1. tetragonal ZrO₂, +0.5% uniaxial strain parallel to [001]: PW91 (remark: doubtful) hole effective mass (harmonic mean over directions) 1.243 mₑ
2. In2GaAlO6 (Cm), +1% biaxial strain in the (001) plane: r2SCAN hole effective mass (harmonic mean over directions) 2.412 mₑ, strain energy per atom 1.561 meV per atom, mean in-plane stress σ_∥ (positive = tensile) 2.384 GPa
3. Cd₂SeSO₈ (Amm2), (001) in-plane biaxial strain of +0.8%: PBE hole effective mass (harmonic mean over directions) 1.820 mₑ, strain energy per atom 0.484 meV per atom, mean in-plane stress σ_∥ (positive = tensile) 0.885 GPa
4. TiZrN₂I₂ (Pmm2): PBE+D3(BJ) hole effective mass (harmonic mean over directions) 0.298 mₑ
5. B₈N₇Sb (Fmm2): vdW-DF-cx (remark: doubtful) hole effective mass (harmonic mean over directions) 0.511 mₑ
6. lanthanum scandium oxide (LaScO₃) (R-3c), P = 4 GPa: LDA hole effective mass (harmonic mean over directions) 0.802 mₑ
7. 2H-WSe₂, +1.5% biaxial strain in (0001), no Poisson relaxation: LDA hole effective mass (harmonic mean over directions) 0.769 mₑ; vs experiment: WSe2 (2H (Bernal-stacked) bilayer, P63/mmc): hole mass = 0.38 m_e (few layers, 2 layers, scanning SET compressibility)
8. Se (P3₁21), +3% biaxial strain in (0001), no Poisson relaxation: PBEsol+D3(BJ) (remark: doubtful: the gap is so narrow that the bands may be inverted) hole effective mass (harmonic mean over directions) 0.153 mₑ; vs experiment: unstrained Se (trigonal, P3121): hole mass = 1.4 m_e (density-of-states)